Computed values

Ta₄As₅P₃ (P1, #1) by DFT (r2SCAN) → bulk elastic modulus 154 GPa
CaC₂ (P4₂/mnm, #136) by GW (G0W0@PBE) → computed bandgap energy 3.84 eV
Mg₆SeTe₅ (R3, #146) by DFT-PBEsol → hole conductivity effective mass (directional harmonic mean) 0.468 mₑ, G_H 11.59 GPa, Hill Young's modulus E_H 31.52 GPa, C11 54.31 GPa, C12 31.80 GPa
Pt₃HgO₆ (Cmmm, #65) by DFT (r2SCAN) (remark: without LO-TO splitting) → highest-frequency Γ mode without LO–TO splitting 675 cm^-1
GaSbNP (P3m1, #156) by PET-OMAD-S (machine-learned potential) → C44 18.05 GPa, Voigt-Reuss-Hill Poisson ratio ν_VRH 0.331, longitudinal sound velocity v_l (polycrystalline) 4.402 km/s, aggregate shear-wave velocity V_S 2.212 km/s, Debye temperature Θ_D from the average sound velocity 279.7 K
W4Pt (R-3m), on the lattice of V4Pt by r2SCAN+SOC → computed bandgap energy 0.00 eV
GeBiSe₃ (P3̄1m, #162) by r2SCAN+D3(BJ) → volume per atom 28.0 Å3/atom
PtCu₃ (C2/m, #12), in the PtAu₃ lattice by N12 → density of states within about 0.2 eV of the Fermi energy 0.411 states/eV per atom, average Fermi velocity 6.528 10⁵ m/s
Te (P3₁21, #152), [0001]–[11̄00] shear strain: +1.5% by HSE03 → computed direct gap E_g,dir 0.762 eV, strain energy per atom 0.652 meV/atom, shear stress τ 0.426 GPa; vs lab value: unstrained Te (P3121): band gap 0.33 eV (0 K)
Ta₂PtTi₃ (R3̄m, #166) by HISS (remark: without LO-TO splitting) → highest-frequency Γ mode without LO–TO splitting 458 cm^-1
CAl4Cl6O (R3m) by DFT (LDA) (remark: doubtful: it includes the strain energy of another functional's geometry) → E_f -0.99 eV/atom
NiMoO₃ (R3̄, #148), (0001) plane strained biaxially by -2% by DFT-PBEsol → volume per atom 9.7 Å3/atom
AgCu₅ (P4/mmm, #123) by HISS → density of states within about 0.2 eV of the Fermi energy 0.223 states/eV per atom
NiAu₂In₄ (R3̄m, #166) by DFT-PBEsol → min. optical phonon freq. at Γ (imag. as negative) 55.92 cm^-1
RbCsPtF₆ (P312, #149) by r2SCAN+SOC → electron effective mass m* 3.55 mₑ
Mg₂TiO₄ (P3̄m1, #164) by hybrid DFT (HSE06) → computed direct gap E_g,dir 6.046 eV
theta-Al₂O₃, (001) plane strained biaxially by +1% by DFT-PBEsol (remark: without LO-TO splitting) → highest-frequency Γ mode without LO–TO splitting 812 cm^-1; vs lab value: unstrained Al2O3 (corundum, R-3c): highest zone-centre phonon 751 cm⁻¹ (ceramic, Raman backscattering)
SrScF₅ (P1̄, #2) by DFT-PBEsol → E_f -3.81 eV/atom
RhAl₅ (P4/mmm, #123) by DFT-PBEsol (remark: doubtful) → Drude ħω_p (ab-plane component) 7.555 eV
Ga₄AlN₄As (I4̄m2, #119) by DFT (LDA) → density of states within about 0.2 eV of the Fermi energy 0.087 states/eV per atom
TaSiCSn (R3m) by hybrid DFT (HSE06) → E_f 0.75 eV/atom
CdSnTeO6 (P312) by DFT (r2SCAN) (remark: doubtful) → hole conductivity effective mass (directional harmonic mean) 1.229 mₑ
Cu₄SiGeSe₆ (Cm, #8) by DFT (r2SCAN) → a 6.791 angstrom, lattice parameter b 11.63 angstrom, c-axis lattice parameter 6.791 angstrom, mass per unit volume 5.418 g cm⁻³, ⟨d_NN⟩ 2.347 angstrom, conventional-cell β 108.8 °
Ge₇Si₅C₂ (R3m, #160) by SevenNet-l3i5 (machine-learned potential) (remark: without LO-TO splitting) → highest-frequency Γ mode without LO–TO splitting 606 cm^-1